Formula & Symmetry & Case & Functional & Remark & Result & experiment \\
\hline
K2AgAuTe2 & P-6m2, no. 187 & - & DFT (PBEsol) & - & volume 30.8 Å³/atom & - \\
AgNaZn3O4 & Cm, no. 8 & - & r2SCAN meta-GGA & - & formation energy -1.30 eV/atom & - \\
MnRh2In & P4/mmm & -1% biaxial strain in the (001) plane & HSE06 hybrid DFT & - & volume 15.2 Å³/atom & - \\
YNbIr2Sb2 & Pmn21, no. 31 & - & PET-MAD-S 1.6 (machine-learned potential) & without LO-TO splitting & highest zone-center phonon frequency 233 cm-1 & - \\
TaNiSi3 & Cmmm, no. 65 & - & r2SCAN+rVV10 & - & formation energy -0.18 eV/atom & - \\
ordered BCl1.5I1.5 & P-6, no. 174 & external pressure of 1 GPa & HSE06+D3 & - & lattice constant a 6.758 Å; lattice constant c 6.629 Å; density 3.222 g/cm³; mean distance to the nearest neighbour 1.917 Å; shortest distance from Cl to its first shell of neighbours 1.733 Å; longest distance from Cl to its first shell of neighbours 1.733 Å & - \\
Ni2CuGa & P4/mmm, no. 123 & - & r2SCAN meta-GGA & doubtful & mean Fermi velocity 4.021 10⁵ m/s & - \\
Al4Se4TeS & Pmm2 & +1.5% biaxial strain in the (100) plane & HLE17 & - & computed band gap 2.76 eV & - \\
UCoGa & P-62m, no. 189 & - & r2SCAN meta-GGA & doubtful & net magnetic moment 0.54 μB/atom & saturation moment per atom = 0.2167 μB (spontaneous magnetization) \\
Ir8AgAu & P2/m, no. 10 & - & PET-OMat-S (machine-learned potential) & - & volume 15.1 Å³/atom & - \\
MgCoAl4O8 & F-43m, no. 216 & - & r2SCAN meta-GGA & - & mean electron effective mass 3.49 m_e & - \\
Cs2NaNF6 & Fm-3m & - & evGW0@r2SCAN & - & computed smallest direct gap 5.978 eV & - \\